DFT results

In the lab, SrPbO3 (Pnma) shows a band gap of 1.76 eV (optical). Within HSE06, orthorhombic strontium plumbate (Pnma, #62) (geometry optimized with r2SCAN) is found to have a calculated least direct gap of 1.38 eV. As measured, TiNi (Pm-3m) has a = 3.015 Å. Within r²SCAN+D4, B2 TiNi (Pm-3m) is found to have a lattice constant a of 2.982 Å.